DFT results

Crystal	Space group	System	Functional	Remark	Result	experimental value
Ga3Al3P4N2	P3m1	-2.4% biaxial strain in the (11-20) plane	PET-OMat-S+D3(BJ) (machine-learned potential)	-	strain energy per atom 13.34 meV per atom; mean in-plane stress (negative in compression) -5.435 GPa	-
orthorhombic TiNb2	Cmcm	(100) in-plane biaxial strain of +2%, no out-of-plane cell relaxation	DFT-HSE06	-	calculated energy band gap 0.0 eV	-
V6OsCo	Pm-3	-	DFT-r2SCAN	-	enthalpy of formation -0.3 eV per atom	-
trigonal calcium astatide	P-3m1	(0001)-plane biaxial strain: +1%	HSE06+D3	-	calculated energy band gap 3.8 eV	-
monoclinic sulfur(VI) oxide	P2_1/c	uniaxial strain ε = -2% along [001]	r²SCAN+D3(BJ)	-	cell parameter a 6.053 angstrom; unit cell dimension b 4.035 angstrom; lattice constant c 8.644 angstrom; mass per unit volume 2.671 g/cc; average nearest-neighbour interatomic distance 1.457 angstrom; smallest first-neighbour distance of sulfur 1.401 angstrom	SO3 (P21/c): a = 6.2, b = 4.06, c = 9.31 Å (X-ray diffraction, on the paper's own axes); unstrained SO3 (asbestos-like form, P21/c): density 2.42 g/cm³
hexagonal MgZrTe2	P6_3/mmc	-	TM	doubtful: the gap is so narrow that the bands may be inverted	average electron effective mass 0.60 m_0	-
tetragonal ScCr2Ge2	I4/mmm	(001)-plane biaxial strain: -1.5%	DFT-HSE06	-	net magnetization 0.0 μ_B/atom	-
monoclinic C6Br6	P2_1/c	-	BEEF-vdW	-	hole eff. mass (directional harmonic avg.) 2.422 m_0	-
cubic MgZnSc4Se8	F-43m	-	PBEsol+U	-	calculated direct band gap 0.514 eV	-
tetragonal Sc2HfIn	P4/mmm	-	DFT-PBEsol	-	θ_D from elastic constants 301.1 K	-
monoclinic Pd4CuGa	C2/m	-	PET-OMAD-S (machine-learned potential)	-	polycrystalline shear modulus in the Voigt-Reuss-Hill approximation 54.63 GPa; Young's modulus (Voigt–Reuss–Hill average) 148.3 GPa; Poisson's ratio (Hill) 0.358; isotropic aggregate V_P 4.698 km s⁻¹; v_t (polycrystal) 2.210 km s⁻¹; θ_D from elastic constants 308.5 K	-
orthorhombic WAlO4	Cmmm	uniaxial strain ε = -1.5% along [010]	DFT-r2SCAN	-	maximum first-shell Al–neighbour separation r_max 1.904 angstrom; mean transverse normal strain 0.342 %	-